{"compound": "HfZr2C3", "space_group": "#139", "system": "O-for-C substitution (next to 4 Hf and 2 Zr), sublattice concentration 1/15", "method": "hybrid DFT (HSE06)", "remark": "doubtful: it includes the strain energy of another functional's geometry", "ΔE_sub [eV]": -4.40}
{"compound": "(11-20) V2IrC surface", "space_group": "#160", "system": "7.1 Å slab", "method": "HSEsol", "density of states within about 0.2 eV of the Fermi energy [states/eV per atom]": 0.546}
{"compound": "CsGaS3", "space_group": "P21/c", "method": "GW (G0W0 from r2SCAN)", "theoretical largest energy gap near the Fermi level [eV]": 4.500, "theoretical occupied-unoccupied gap [eV]": 4.500, "measured": "band gap = 2.78 eV (powder, optical absorption edge)"}
{"compound": "Pt2Sn3", "space_group": "#167", "system": "Pb-for-Sn substitution, sublattice concentration 1/18", "method": "DFT (r2SCAN)", "ΔE_sub [eV]": 0.39}
{"compound": "Nb4W2Co8CuAg", "space_group": "#69", "method": "DFT-PBEsol", "cell volume per atom [Å^3/atom]": 12.9}
{"compound": "Zr2GaC", "space_group": "P63/mmc", "system": "(10-10) surface, 14.3 Å film", "method": "DFT-PBEsol", "density of states within about 0.2 eV of the Fermi energy [states/eV per atom]": 0.491}
{"compound": "(110) Ag4SbSe4 surface", "space_group": "#12", "system": "11.0 Å slab", "method": "DFT (LDA)", "vacuum work function [eV]": 5.57}
{"compound": "BaNiO3", "space_group": "P63mc", "system": "As substituting for Ni, 1 in 6", "method": "DFT-PBEsol", "ΔE_sub [eV]": -1.48}
{"compound": "Ti2ZnSn", "space_group": "#123", "system": "Sb-for-Sn substitution, sublattice concentration 1/8", "method": "SOGGA11", "density of states within about 0.4 eV of the Fermi energy [states/eV per atom]": 0.860}
{"compound": "Hf2Zr6ON", "space_group": "Fm-3m", "method": "MACE-MPA-0 (machine-learned potential)", "cell volume per atom [Å^3/atom]": 18.9}
{"compound": "HfTa2SnSe8", "space_group": "#10", "method": "r2SCAN+D3(BJ)", "E_form [eV atom⁻¹]": -0.94}
{"compound": "(110) ordered Mg0.5Zn0.5Pd surface", "space_group": "#123", "system": "4.2 Å slab", "method": "vdW-DF3-opt1", "remark": "doubtful", "density of states within about 0.2 eV of the Fermi energy [states/eV per atom]": 0.518}
{"compound": "IrSn", "space_group": "P-3m1", "system": "Pt substituting for Ir, 1 in 18", "method": "SevenNet-l3i5 (machine-learned potential)", "ΔE_sub [eV]": -0.79}
{"compound": "Ti4Mo4C3N5", "space_group": "P3m1", "system": "B substituting for N (site 3 of 5), 20% B", "method": "MS1", "density of states within about 0.4 eV of the Fermi energy [states/eV per atom]": 0.556}
{"compound": "KHS (potassium hydrosulfide)", "space_group": "#26", "method": "evGW0@r2SCAN", "theoretical largest energy gap near the Fermi level [eV]": 6.116, "theoretical occupied-unoccupied gap [eV]": 6.116}
{"compound": "ordered ZnSe0.5Te0.5", "space_group": "#156", "system": "neutral Te-on-Se antisite defect, pure-element reservoirs, 36-atom supercell", "method": "DFT (r2SCAN)", "formation energy [eV]": 0.49}